formula, space group, case, functional, remark, result, experiment
MgSn2ZnO4 (magnesium tin zinc oxide), P4mm, -, DFT (LDA), -, effective mass of electrons 0.37 m₀, -
H2TeO3, P1, at 10 GPa, DFT (PBEsol), -, hole effective mass m_h* harmonically averaged over directions 1.686 m₀, -
Mn2Fe4CdGe (manganese iron cadmium germanide), R-3m, -, DFT (PBE), -, net magnetic moment μ 1.38 Bohr magnetons per atom, -
Na2Zn2O3 (sodium zinc oxide), P43212, "+2% (100) biaxial strain, out-of-plane dimension fixed", PET-OMat-S+D3(BJ) (machine-learned potential), -, "strain energy per atom 5.390 meV atom⁻¹; average in-plane normal stress (+ tensile, − compressive) 3.187 GPa", -
Zr3PtS8, R-3m, -, GLLB-SC, -, hole effective mass m_h* harmonically averaged over directions 0.712 m₀, -
CuGaS2 (copper thiogallate), R-3m, -3% (0001) biaxial strain, DFT (LDA), -, "density of states within about 0.2 eV of the Fermi energy 0.370 states/eV per atom; Fermi-surface average of v_F 4.259 10⁵ m/s; strain energy per atom 16.75 meV atom⁻¹; average in-plane normal stress (+ tensile, − compressive) -6.258 GPa", -
NiZnInAs, P3m1, on the lattice of NiZnInSb, DFT (PBE), -, mean NN distance 2.551 Å; mean bond length between the As site and its 9 nearest neighbours 2.878 Å, -
Chevrel-phase LiMo6Se8, -, uniaxially strained by +1% along [1-100], GFN1-xTB (tight binding), -, density of states within about 0.4 eV of the Fermi energy 0.678 states/eV per atom, -
ordered Si0.5Sn0.5, Pm-3m, pressurized to 2 GPa, LAK, -, V/N 20.5 Å³/atom, -
Zn2Al2O5 (zinc aluminum oxide), P63/mmc, -, DFT (PBEsol), -, V/N 10.2 Å³/atom, -
PbBaZr2O6 (lead barium zirconium oxide), P4/mmm, uniaxially strained by +1% along [100], hybrid DFT (HSE06), -, calculated energy band gap 4.55 eV, -
Ir-Co-Al compound IrCoAl2, P4/mmm, -, SevenNet-l3i5 (machine-learned potential), -, G_VRH 85.28 GPa; isotropic Young's modulus in the Voigt–Reuss–Hill (VRH) scheme 226.0 GPa; C11 287.0 GPa; C12 162.3 GPa; C13 183.0 GPa; C33 317.1 GPa, -
Re3N, P-6m2, -, PET-OMAD-S (machine-learned potential), -, V/N 12.1 Å³/atom, -
ordered Ge0.25Si0.75O2, P3, -, DFT (PBE), -, calculated direct band gap 4.891 eV, -
Sb (elemental antimony), Pm-3m, -, DFT (PBEsol), -, lattice constant a 3.063 Å; theoretical density 7.035 g/cm^3; mean NN distance 3.063 Å; smallest separation between any antimony atom and another atom 3.063 Å, a = 3.16 Å (diffraction); Sb (rhombic): density 6.62 g/cm³
SnSiO4, P2, +0.75% uniaxial strain along [010], DFT (PBEsol), -, effective mass of electrons 0.49 m₀, -
Ca2BiTaO6 (calcium bismuth tantalum oxide), Pmm2, -, revPBE, -, V/N 17.8 Å³/atom, -
AlGa3O6, Cm, -, GFN1-xTB (tight binding), -, V/N 11.1 Å³/atom, -
ordered Ga0.2Sc0.8N, I4/m, -, PET-OMat-S (machine-learned potential), -, E_f -1.55 eV atom⁻¹, -
Hf2SSeTe2, P3m1, "P3m1 site ordering, fraction of unlike pairs = 40%", optB88-vdW, doubtful: it includes the strain energy of another functional's geometry, energy per atom referenced to the P3m1-ordered phase with 20% unlike pairs -0.243 meV atom⁻¹, -
WVO4 (tungsten vanadium oxide), Cmmm, (010)-layered antiferromagnetic order, DFT (PBEsol), -, density of states within about 0.4 eV of the Fermi energy 0.574 states/eV per atom; maximum site-projected spin moment 1.454 μ_B, -
AlN (aluminium nitride), F-43m, -, DFT (PBE), -, ε_∞ (isotropic average) 4.582; orientationally averaged refractive index in the long-wavelength limit 2.140; double refraction (n_e − n_o) 0.000, electronic permittivity 4.2 (zinc blende); AlN (P63mc): refractive index 2.15 (at 413.3 nm)
Ti4GeC3, P-43m, -, DFT (PBEsol), -, V/N 15.0 Å³/atom, -
La3Fe5GeO14, P3, -, PBE+U, -, net magnetic moment μ 0.22 Bohr magnetons per atom, -
corundum-type dititanium trioxide, R-3c, uniaxially strained by +1% along [11-20], DFT (PBE), -, avg. transverse strain ε_T -0.315 %, -
Pb3C2Ge, P21, -, DFT (PBE), -, V/N 23.3 Å³/atom, -
Ta5WC6, Cmmm, -1.5% uniaxial strain along [001], DFT (PBE), -, V/N 11.0 Å³/atom, -
Ag2Bi2SO3, Imm2, -, PBE+D3(BJ), -, softest optical mode frequency at q = 0 (negative if unstable) -242.3 cm⁻¹, -
hexagonal lithium iodate, -, -, DFT (PBEsol), without LO-TO splitting, ω_max(Γ) 777 cm⁻¹, "highest zone-centre phonon 848 cm⁻¹ (single crystal, E1 polar mode, Raman)"
Li3SbS4 (lithium tetrathioantimonate), P-43m, -, DFT (PBE), -, V/N 29.4 Å³/atom, -
Li2Ag2SeTe, P4mm, -, DFT (LDA), doubtful: the gap is so narrow that the bands may be inverted, hole effective mass m_h* harmonically averaged over directions 0.116 m₀, -
Ti-Nb-Co compound TiNbCo4, F-43m, -, DFT (LDA), doubtful: it includes the strain energy of another functional's geometry, E_f -0.33 eV atom⁻¹, -